DFT results

| formula | space group | case | experiment | method | remark | result |
|---|---|---|---|---|---|---|
| NbTa2Mo | F-43m | - | - | PET-OMAD-S (machine-learned potential) | - | polycrystalline longitudinal sound velocity 4.175 km/s; S-wave velocity of the polycrystalline material 1.648 km/s; Debye temperature Θ_D from the average sound velocity 216.5 K |
| ZnCd5Se6 | No. 5 | - | - | optPBE-vdW | - | volume per atom 26 A^3/atom |
| Cd4Zn3S5Te2 | No. 160 | +0.5% biaxial strain in the (0001) plane | - | PET-OMat-S+D3(BJ) (machine-learned potential) | - | elastic strain energy 0.329 meV per atom; avg. in-plane stress (+ = tension) 0.417 GPa |
| ordered Mo0.5W0.5Pt4 | No. 83 | - | - | PBEsol | - | average DOS within approximately ±0.4 eV of the Fermi level 0.858 states/eV per atom; Voigt–Reuss–Hill shear modulus 127.2 GPa; E_Hill 334.7 GPa; maximum phonon frequency at Γ (simulation cell) 197.2 1/cm; MoPt4–WPt4 mixing energy (I4/m endmembers as reference) -0.130 meV per atom; Poisson's ratio (Voigt–Reuss–Hill average) 0.316 |
| CrNi5 | No. 123 | - | - | r2SCAN | - | a-axis lattice constant 2.455 Å; c-axis length 10.57 Å; mass density 8.998 g/cm^3; average nearest-neighbor distance 2.451 Å |
| BaLu2O4 | No. 63 | - | - | r2SCAN | without LO-TO splitting | highest phonon wavenumber at q = 0 (without LO–TO splitting) 599 1/cm |
| BiGaS3 | No. 11 | - | - | r2SCAN | - | m_e* 0.45 mₑ |
| LiBaSb | P-6m2 | - | - | PBEsol | doubtful | static relative permittivity 22 |
| PtTe | No. 166 | +2.4% uniaxial strain along [1-100] | unstrained PtTe (R-3m): band gap = 0 eV (a metal, no gap) | rVV10 | - | calculated bandgap 0.0 eV |
| ordered ZrVSn0.25Ge0.75 | No. 107 | - | - | PBEsol | - | volume per atom 17 A^3/atom |
| SrCa2Zr3N6 | No. 12 | - | - | PBEsol | - | orientationally averaged effective hole mass (harmonic average) 0.401 mₑ; Voigt–Reuss–Hill shear modulus 124.8 GPa; E_Hill 301.0 GPa; maximum phonon frequency at Γ (simulation cell) 600.8 1/cm; CaZrN2–SrZrN2 mixing energy (R-3m endmembers as reference) 14.15 meV per atom; Poisson's ratio (Voigt–Reuss–Hill average) 0.206 |
| La3AlS | No. 221 | - | - | HSE06 | - | Poisson's ratio (Voigt–Reuss–Hill average) 0.272; polycrystalline longitudinal sound velocity 4.489 km/s; S-wave velocity of the polycrystalline material 2.513 km/s; Debye temperature Θ_D from the average sound velocity 260.2 K |
| BeAg2TiS4 | No. 121 | - | - | LDA | - | single-crystal elastic constant C33 101.3 GPa; single-crystal elastic constant C44 10.96 GPa; Poisson's ratio (Voigt–Reuss–Hill average) 0.423; polycrystalline longitudinal sound velocity 4.844 km/s; S-wave velocity of the polycrystalline material 1.768 km/s; Debye temperature Θ_D from the average sound velocity 224.4 K |
| POFCl2 | P21/c | - | - | r2SCAN+D4 | - | calculated direct gap E_g,dir 5.917 eV |
| La2MnCoSi6 | No. 38 | -2.25% biaxial strain in the (001) plane | - | MACE-MPA-0 (machine-learned potential) | - | elastic strain energy 10.30 meV per atom; avg. in-plane stress (+ = tension) -4.408 GPa |
| Ge7S2SeTe4 | No. 160 | - | - | PET-MAD-S 1.6 (machine-learned potential) | without LO-TO splitting | highest phonon wavenumber at q = 0 (without LO–TO splitting) 250 1/cm |
| yttrium niobate | No. 12 | - | - | MACE-MPA-0 (machine-learned potential) | - | lowest Γ-point phonon frequency excluding acoustic modes (imaginary reported as negative) -42.63 1/cm |
| MnCo2Ga3 | No. 123 | -1.2% biaxial strain in the (110) plane | - | HSE06 | - | calculated bandgap 0.0 eV |
| ordered Cd0.5Hg0.5Te | No. 160 | - | - | SCAN | - | volume per atom 35 A^3/atom |
| Mg2SrS3 | No. 164 | - | - | r2SCAN | - | volume per atom 21 A^3/atom |
| Nb2Pt3 | No. 71 | - | - | PBEsol | - | Debye temperature Θ_D from the average sound velocity 353.7 K |
| ordered Rb0.5Na0.5LiTe | No. 99 | - | - | DD-PBE0 | - | calculated direct gap E_g,dir 3.137 eV |
| Ca2AgZn | No. 123 | - | - | HSE06 | without LO-TO splitting | highest phonon wavenumber at q = 0 (without LO–TO splitting) 181 1/cm |
| CoPt2Ni | No. 2 | - | - | LDA | - | net magnetic moment μ 0.8 μB/atom |